Calculated properties

DFT-PBEsol run on MgGaZn2 (Pmma), [001] axis strained uniaxially by -2% finished: atomic volume = 16.1 Å3/atom
DFT (r2SCAN) run on ZrTe2 (P-3m1) finished: atomic volume = 32.5 Å3/atom
hybrid DFT (HSE06) run on In2C3N6 (C2/m) finished: atomic volume = 11.7 Å3/atom
DFT (r2SCAN) run on Al2B3P4As (R3m) finished: atomic volume = 15.4 Å3/atom
DFT-PBEsol run on RuTiBa4O8 (Cmmm), [010] axis strained uniaxially by -1% finished: atomic volume = 14.9 Å3/atom
rVV10 run on C23H6F10O2S2 (P-1), P = 2 GPa finished: atomic volume = 10.3 Å3/atom [experiment: C23H6F10O2S2 (P-1) at ambient pressure: volume = 12.06 Å³/atom (293 K, diffraction)]
MACE-MPA-0 (machine-learned potential) run on AlGaN2 (Cm), (100) biaxial strain, ε = +0.75% finished: atomic volume = 11.3 Å3/atom
BEEF-vdW run on GaAlNi10As2 (I4/mmm) finished: atomic volume = 12.5 Å3/atom
DFT (r2SCAN) run on CuMn5Ge2 (Amm2), [010] axis strained uniaxially by -1% finished: atomic volume = 13.9 Å3/atom
DFT-PBEsol run on Heusler SnFe2Ti (Fm-3m) finished: atomic volume = 13.3 Å3/atom [experiment: volume = 13.96 Å³/atom (diffraction)]
DFT-PBEsol run on ScGa6As7 (R3m) finished: atomic volume = 23.4 Å3/atom
vdW-DF-cx run on YBi2S4Cl (C2/m) finished: atomic volume = 24.0 Å3/atom
r2SCAN+D3(BJ) run on Sn3Ta2Te10 (P-3m1) finished: atomic volume = 30.5 Å3/atom
PET-MAD-S 1.6+D3(BJ) (machine-learned potential) run on C8H10N2O6 (P1), [100] axis strained uniaxially by -2.4% finished: atomic volume = 9.0 Å3/atom [experiment: unstrained C8H10N2O6 (P1): volume = 9.63 Å³/atom (293 K, diffraction)]
PET-OMat-S (machine-learned potential) run on D1a Ni4Mo, [110] axis strained uniaxially by +1.5% finished: atomic volume = 11.7 Å3/atom [experiment: unstrained Ni4Mo (I4/m): volume = 11.66 Å³/atom (diffraction)]
SevenNet-0 (machine-learned potential) run on FeCo2PtN (P4/mmm), +1% biaxial strain in the (001) plane finished: atomic volume = 10.8 Å3/atom
TM run on VNbK2S4 (P-6m2) finished: atomic volume = 19.1 Å3/atom
DFT (LDA) run on 8H-SiC finished: atomic volume = 10.2 Å3/atom [experiment: volume = 10.34 Å³/atom (8-layer polytype, diffraction)]
DFT (r2SCAN) run on Ru5Nb3Ti2 (P4/mmm), P = 5 GPa finished: atomic volume = 14.9 Å3/atom
DFT (r2SCAN) run on YSb (P4/mmm) finished: atomic volume = 27.5 Å3/atom [experiment: YSb (Fm-3m): volume = 29.28 Å³/atom (diffraction)]
rVV10 run on C24H18N6 (P-1) finished: atomic volume = 9.7 Å3/atom [experiment: volume = 10.20 Å³/atom (298 K, diffraction)]
DFT (r2SCAN) run on Mo4NiNb (Cmmm) finished: atomic volume = 15.3 Å3/atom
MACE-MPA-0 (machine-learned potential) run on Ni5PdFe2 (Pbam) finished: atomic volume = 11.8 Å3/atom
DFT-PBEsol run on CuMn2IO6 (R3) finished: atomic volume = 11.1 Å3/atom